{"compound": "ScInN2", "space_group": "R3m, rhombohedral", "system": "uniaxial strain ε = +0.75% along [0001]", "method": "r2SCAN meta-GGA", "a-axis lattice constant [Å]": 3.500, "c [Å]": 17.11, "mass density [g/cm^3]": 5.154, "average nearest-neighbor distance ⟨d_NN⟩ [Å]": 2.121, "minimum distance from Sc to its nearest neighbors [Å]": 2.100, "maximum distance from Sc to its first-shell neighbors [Å]": 2.120}
{"compound": "VPt", "space_group": "P4/nmm, tetragonal", "method": "r2SCAN meta-GGA", "a-axis lattice constant [Å]": 3.171, "mass density [g/cm^3]": 14.14, "average nearest-neighbor distance ⟨d_NN⟩ [Å]": 2.558, "average distance d_avg from V to the 10 nearest atoms [Å]": 2.686}
{"compound": "In6Sb3Te2Se", "space_group": "C2/m, monoclinic", "method": "r2SCAN meta-GGA", "a-axis lattice constant [Å]": 13.51, "b [Å]": 6.116, "c [Å]": 8.601, "mass density [g/cm^3]": 6.818, "average nearest-neighbor distance ⟨d_NN⟩ [Å]": 2.977, "lattice angle β of the conventional cell [degrees]": 107.9}
{"compound": "Pb5CdSe6", "space_group": "C2/m, monoclinic", "method": "HSE06 hybrid DFT", "a-axis lattice constant [Å]": 7.480, "b [Å]": 12.89, "c [Å]": 7.489, "mass density [g/cm^3]": 7.918, "average nearest-neighbor distance ⟨d_NN⟩ [Å]": 2.953, "lattice angle β of the conventional cell [degrees]": 109.6}
{"compound": "ScHfZnIn", "space_group": "P4mm, tetragonal", "method": "r2SCAN meta-GGA", "a-axis lattice constant [Å]": 3.173, "c [Å]": 7.886, "mass density [g/cm^3]": 8.440, "average nearest-neighbor distance ⟨d_NN⟩ [Å]": 2.929}
{"compound": "In4Al3P6Sb", "space_group": "Cm, monoclinic", "method": "r2SCAN meta-GGA", "a-axis lattice constant [Å]": 13.56, "b [Å]": 4.114, "c [Å]": 12.35, "mass density [g/cm^3]": 4.109, "average nearest-neighbor distance ⟨d_NN⟩ [Å]": 2.443, "lattice angle β of the conventional cell [degrees]": 95.92}
{"compound": "MoPdNi2Ge2", "space_group": "P4mm", "method": "r2SCAN meta-GGA", "a-axis lattice constant [Å]": 3.607, "c [Å]": 6.245, "mass density [g/cm^3]": 9.503, "average nearest-neighbor distance ⟨d_NN⟩ [Å]": 2.424, "minimum distance from Pd to its nearest neighbors [Å]": 2.481, "maximum distance from Pd to its first-shell neighbors [Å]": 3.178}
{"compound": "α-AgGaO2", "space_group": "R-3m", "system": "-1% uniaxial strain along [0001]", "method": "r2SCAN meta-GGA", "a-axis lattice constant [Å]": 2.998, "c [Å]": 18.45, "mass density [g/cm^3]": 7.270, "average nearest-neighbor distance ⟨d_NN⟩ [Å]": 2.017, "minimum distance from Ag to its nearest neighbors [Å]": 2.081, "maximum distance from Ag to its first-shell neighbors [Å]": 2.081, "measured": "unstrained AgGaO2 (3-layer polytype, R-3m): a = 2.991, c = 18.555 Å (powder XRD)"}
{"compound": "Rb2CuAuO4", "space_group": "Amm2, orthorhombic", "method": "HSE06 hybrid DFT", "remark": "doubtful: two programs disagree under PBEsol", "a-axis lattice constant [Å]": 5.723, "b [Å]": 4.862}
{"compound": "SiSn", "space_group": "R-3m", "method": "r2SCAN meta-GGA", "a-axis lattice constant [Å]": 4.206, "c [Å]": 21.21, "mass density [g/cm^3]": 4.500, "average nearest-neighbor distance ⟨d_NN⟩ [Å]": 2.553, "minimum distance from Si to its nearest neighbors [Å]": 2.515, "maximum distance from Si to its first-shell neighbors [Å]": 2.592}
{"compound": "MnAlSn", "space_group": "Pnma, orthorhombic", "system": "biaxially strained by +1.6% in the (001) plane", "method": "HSE06 hybrid DFT", "a-axis lattice constant [Å]": 6.614, "b [Å]": 3.280, "c [Å]": 8.474, "mass density [g/cm^3]": 7.248, "average nearest-neighbor distance ⟨d_NN⟩ [Å]": 2.608, "minimum distance from Mn to its nearest neighbors [Å]": 2.591}
{"compound": "TlCdF2Cl", "space_group": "P4mm, tetragonal", "method": "rVV10", "a-axis lattice constant [Å]": 4.454, "c [Å]": 5.458, "mass density [g/cm^3]": 5.986, "average nearest-neighbor distance ⟨d_NN⟩ [Å]": 2.434, "average distance d_avg from Tl to the 4 nearest atoms [Å]": 2.854}
{"compound": "Na2Pd3O4", "space_group": "Immm, orthorhombic", "system": "uniaxial strain ε = +2% along [001]", "method": "HSE06 hybrid DFT", "a-axis lattice constant [Å]": 3.034, "b [Å]": 5.434, "c [Å]": 13.54, "mass density [g/cm^3]": 6.386, "average nearest-neighbor distance ⟨d_NN⟩ [Å]": 2.102, "minimum distance from Na to its nearest neighbors [Å]": 2.353, "measured": "unstrained Na2Pd3O4 (orthorhombic, Immm): density = 6.5 g/cm³ (X-ray density, X-ray diffraction)"}
{"compound": "Ca4SeTe3", "space_group": "Cmmm, orthorhombic", "system": "uniaxial strain ε = +1.5% along [010]", "method": "r2SCAN meta-GGA", "a-axis lattice constant [Å]": 8.859, "b [Å]": 12.73, "c [Å]": 4.424, "mass density [g/cm^3]": 4.140, "average nearest-neighbor distance ⟨d_NN⟩ [Å]": 3.110, "minimum distance from Te to its nearest neighbors [Å]": 3.131}
{"compound": "MgLa2", "space_group": "P4/mmm, tetragonal", "method": "r2SCAN meta-GGA", "a-axis lattice constant [Å]": 3.895, "c [Å]": 13.28, "mass density [g/cm^3]": 4.983, "average nearest-neighbor distance ⟨d_NN⟩ [Å]": 3.482, "average distance d_avg from La to the 12 nearest atoms [Å]": 3.691}
{"compound": "BiRhI6", "space_group": "C2", "system": "-1.5% uniaxial strain along [100]", "method": "r2SCAN+D3(BJ)", "a-axis lattice constant [Å]": 7.198, "b [Å]": 12.72, "c [Å]": 7.127, "mass density [g/cm^3]": 5.783, "average nearest-neighbor distance ⟨d_NN⟩ [Å]": 2.742, "minimum distance from I to its nearest neighbors [Å]": 2.690}
{"compound": "YBi3O4Se2", "space_group": "Amm2, orthorhombic", "system": "biaxially strained by -0.5% in the (001) plane", "method": "r2SCAN meta-GGA", "a-axis lattice constant [Å]": 5.447, "b [Å]": 5.447, "c [Å]": 12.28, "mass density [g/cm^3]": 8.548, "average nearest-neighbor distance ⟨d_NN⟩ [Å]": 2.459, "minimum distance from Se to its nearest neighbors [Å]": 3.180}
{"compound": "AgAlTe2", "space_group": "I-42d", "method": "r2SCAN meta-GGA", "a-axis lattice constant [Å]": 6.369, "c [Å]": 12.10, "mass density [g/cm^3]": 5.278, "average nearest-neighbor distance ⟨d_NN⟩ [Å]": 2.675, "minimum distance from Ag to its nearest neighbors [Å]": 2.796, "maximum distance from Ag to its first-shell neighbors [Å]": 2.796, "measured": "a = 6.309, c = 11.85 Å (chalcopyrite, 298 K)"}
{"compound": "CdHgTe2", "space_group": "P3m1", "method": "r2SCAN meta-GGA", "a-axis lattice constant [Å]": 4.638, "c [Å]": 7.603, "mass density [g/cm^3]": 6.661, "average nearest-neighbor distance ⟨d_NN⟩ [Å]": 2.841}
{"compound": "SiO2", "space_group": "P21", "method": "DFT (PBEsol)", "a-axis lattice constant [Å]": 4.995, "b [Å]": 8.334, "c [Å]": 5.073, "mass density [g/cm^3]": 2.170, "average nearest-neighbor distance ⟨d_NN⟩ [Å]": 1.614, "lattice angle β of the conventional cell [degrees]": 119.4, "measured": "SiO2 (amorphous, fused quartz): density = 2200 kg/m³ (298 K)"}
{"compound": "In4P2AsSb", "space_group": "P3m1, trigonal", "system": "external pressure of 2 GPa", "method": "r2SCAN meta-GGA", "a-axis lattice constant [Å]": 4.266, "c [Å]": 14.09, "mass density [g/cm^3]": 5.367, "average nearest-neighbor distance ⟨d_NN⟩ [Å]": 2.588, "minimum distance from Sb to its nearest neighbors [Å]": 2.719, "maximum distance from Sb to its first-shell neighbors [Å]": 2.798}
{"compound": "NaAgO2", "space_group": "C2/m, monoclinic", "method": "HSE06 hybrid DFT", "a-axis lattice constant [Å]": 6.520, "b [Å]": 2.964, "c [Å]": 6.262, "mass density [g/cm^3]": 5.127, "average nearest-neighbor distance ⟨d_NN⟩ [Å]": 2.101, "lattice angle β of the conventional cell [degrees]": 119.3}
{"compound": "CuPtF6", "space_group": "R-3", "system": "+2% uniaxial strain along [0001]", "method": "r2SCAN meta-GGA", "a-axis lattice constant [Å]": 4.894, "c [Å]": 14.03, "mass density [g/cm^3]": 6.380, "average nearest-neighbor distance ⟨d_NN⟩ [Å]": 1.958, "minimum distance from Pt to its nearest neighbors [Å]": 1.953, "maximum distance from Pt to its first-shell neighbors [Å]": 1.953}
{"compound": "Be3ZnSeTe3", "space_group": "Pm", "system": "+2% biaxial strain in the (100) plane", "method": "HSE06 hybrid DFT", "a-axis lattice constant [Å]": 6.886, "b [Å]": 4.065, "c [Å]": 7.081, "mass density [g/cm^3]": 4.943, "average nearest-neighbor distance ⟨d_NN⟩ [Å]": 2.394, "minimum distance from Se to its nearest neighbors [Å]": 2.288}
{"compound": "HfSi2C3", "space_group": "P3m1, trigonal", "method": "HSE06 hybrid DFT", "a-axis lattice constant [Å]": 3.218, "c [Å]": 8.104, "mass density [g/cm^3]": 6.184, "average nearest-neighbor distance ⟨d_NN⟩ [Å]": 1.930}
{"compound": "Sc2In3Ga3N8", "space_group": "P3m1", "method": "HSE06 hybrid DFT", "a-axis lattice constant [Å]": 3.397, "c [Å]": 21.82, "mass density [g/cm^3]": 5.752, "average nearest-neighbor distance ⟨d_NN⟩ [Å]": 2.028}
{"compound": "Ba6Sr2MgCa3", "space_group": "Imm2, orthorhombic", "system": "uniaxial strain ε = +0.75% along [100]", "method": "r2SCAN meta-GGA", "a-axis lattice constant [Å]": 6.690, "b [Å]": 20.12, "c [Å]": 9.426, "mass density [g/cm^3]": 2.994, "average nearest-neighbor distance ⟨d_NN⟩ [Å]": 3.958, "minimum distance from Mg to its nearest neighbors [Å]": 3.812}
{"compound": "cubic perovskite SrSiO3", "method": "r2SCAN meta-GGA", "a-axis lattice constant [Å]": 3.658, "mass density [g/cm^3]": 5.555, "average nearest-neighbor distance ⟨d_NN⟩ [Å]": 1.980, "minimum distance from Sr to its nearest neighbors [Å]": 2.586, "maximum distance from Sr to its first-shell neighbors [Å]": 2.586, "measured": "SrSiO3 (monoclinic, C2/c): density = 3.65 g/cm³"}
{"compound": "CrTiCN", "space_group": "R3m, rhombohedral", "system": "external pressure of 7.5 GPa", "method": "r2SCAN meta-GGA", "a-axis lattice constant [Å]": 2.988, "c [Å]": 14.22, "mass density [g/cm^3]": 5.702, "average nearest-neighbor distance ⟨d_NN⟩ [Å]": 2.067}
{"compound": "CuAu-ordered GaAlAs2", "space_group": "P-4m2", "system": "at 2 GPa", "method": "DFT (PBEsol)", "a-axis lattice constant [Å]": 3.979, "c [Å]": 5.613, "mass density [g/cm^3]": 4.607, "average nearest-neighbor distance ⟨d_NN⟩ [Å]": 2.435, "minimum distance from As to its nearest neighbors [Å]": 2.435, "maximum distance from As to its first-shell neighbors [Å]": 2.435}
{"compound": "ZrTi2Pt3Si3", "space_group": "P3m1, trigonal", "system": "biaxially strained by +1% in the (0001) plane", "method": "r2SCAN meta-GGA", "a-axis lattice constant [Å]": 4.243, "c [Å]": 10.26, "mass density [g/cm^3]": 8.888, "average nearest-neighbor distance ⟨d_NN⟩ [Å]": 2.535, "minimum distance from Zr to its nearest neighbors [Å]": 2.627, "maximum distance from Zr to its first-shell neighbors [Å]": 2.662}
{"compound": "FeCo4Mn", "space_group": "P6/mmm, hexagonal", "system": "uniaxial strain ε = +1.2% along [0001]", "method": "DFT (PBEsol)", "remark": "doubtful", "a-axis lattice constant [Å]": 3.898, "c [Å]": 4.900, "mass density [g/cm^3]": 8.922, "average nearest-neighbor distance ⟨d_NN⟩ [Å]": 2.317, "minimum distance from Mn to its nearest neighbors [Å]": 2.450, "maximum distance from Mn to its first-shell neighbors [Å]": 2.575}